First-principles data

| Crystal | Symmetry | Case | experimental value | Method | Result |
|---|---|---|---|---|---|
| La2CaTiO6 | R-3 | - | - | PBEsol+U | calculated smallest valence-to-conduction band gap at the same k-point 3.684 eV |
| trigonal Li2BaSe2 (lithium barium selenide) | P-3m1 | fixed Li2BaS2 cell | - | PBE0 | calculated smallest valence-to-conduction band gap at the same k-point 4.325 eV |
| tetragonal SnSi5 (tin silicide) | I-4m2 | uniaxial strain ε = +3% along [001] | - | WC | calculated smallest valence-to-conduction band gap at the same k-point 0.357 eV |
| tetragonal silver aluminum selenide | P-4m2 | - | AgAlSe2 (chalcopyrite, I-42d): band gap = 2.55 eV | DFT-LDA | calculated smallest valence-to-conduction band gap at the same k-point 0.550 eV |
| luzonite-type Ga3InN4 | - | uniaxial strain ε = -1% along [110] | Ga3InN4 (alloy, P63mc): band gap = 2.55 eV (film, 105 nm, 295 K, optical transmission) | HSE | calculated smallest valence-to-conduction band gap at the same k-point 2.139 eV |
| rhombohedral B2NP | R3m | - | - | GFN1-xTB (tight binding) | calculated smallest valence-to-conduction band gap at the same k-point 1.303 eV |
| FrK3I4 | Cmmm | - | - | HSE | calculated smallest valence-to-conduction band gap at the same k-point 4.644 eV |
| trigonal NaScS2 (sodium scandium sulfide) | P-3m1 | - | - | OFR2 | calculated smallest valence-to-conduction band gap at the same k-point 2.564 eV |
| monoclinic NaLa2AgTe4 (sodium lanthanum silver telluride) | P2/m | - | - | evGW@r2SCAN | calculated smallest valence-to-conduction band gap at the same k-point 2.257 eV |
| zinc-blende boron phosphide | - | uniaxial strain ε = -3.6% along [001] | BP (F-43m): smallest direct gap = 4.25 eV (film, photo- and electroreflectance) | WC | calculated smallest valence-to-conduction band gap at the same k-point 3.044 eV |
| Ga3Al2N5 | Imm2 | - | Al0.4Ga0.6N (alloy, wurtzite, P63mc): band gap = 4.22 eV (film, 295 K, optical transmission) | HSE | calculated smallest valence-to-conduction band gap at the same k-point 3.813 eV |
| trigonal AlSiTe3 | P-31m | - | - | r2SCAN+rVV10 | calculated smallest valence-to-conduction band gap at the same k-point 1.567 eV |
| tetragonal AsB2Sb | P-4m2 | applied [100]–[001] shear of +4.5% | - | evGW0@PBEsol | calculated smallest valence-to-conduction band gap at the same k-point 1.317 eV |
| trigonal Pb2SSnTe2 | P3m1 | pressurized to 1.5 GPa | - | HSE | calculated smallest valence-to-conduction band gap at the same k-point 0.661 eV |
| tetragonal Ca2MgNP | P4/mmm | - | - | HSE | calculated smallest valence-to-conduction band gap at the same k-point 0.326 eV |
| monoclinic LuWN3 (lutetium tungsten nitride) | Pm | - | - | HSE | calculated smallest valence-to-conduction band gap at the same k-point 1.612 eV; hole eff. mass (directional harmonic avg.) 0.450 m_e |
| delafossite silver indium oxide | R-3m | uniaxial strain ε = +1% along [11-20] | unstrained AgInO2 (3-layer polytype, R-3m): smallest direct gap = 3.0 eV (powder, diffuse reflectance) | DFT-LDA | calculated smallest valence-to-conduction band gap at the same k-point 1.023 eV |
| tetragonal Cl4K2S | I4/mmm | - | - | HSE | calculated smallest valence-to-conduction band gap at the same k-point 3.655 eV |
| cubic Ti3SnO8 (titanium tin oxide) | P-43m | - | - | HSE | calculated smallest valence-to-conduction band gap at the same k-point 4.073 eV |
| RbTlPdF3Br | Pm | -2% biaxial strain in the (001) plane | - | DD-r2SCANH | calculated smallest valence-to-conduction band gap at the same k-point 4.317 eV |
| orthorhombic Al5AsN2P2 | Imm2 | fixed Ga5N2P2As cell | - | HSE | calculated smallest valence-to-conduction band gap at the same k-point 2.204 eV |
| Ca3MgO4 | Cmmm | - | - | r²SCAN | calculated smallest valence-to-conduction band gap at the same k-point 4.549 eV |
| tetragonal B3N2P | I-4m2 | - | - | GFN1-xTB (tight binding) | calculated smallest valence-to-conduction band gap at the same k-point 3.949 eV |
| orthorhombic BeSSe2Zn2 | Imm2 | - | - | HSE | calculated smallest valence-to-conduction band gap at the same k-point 3.202 eV |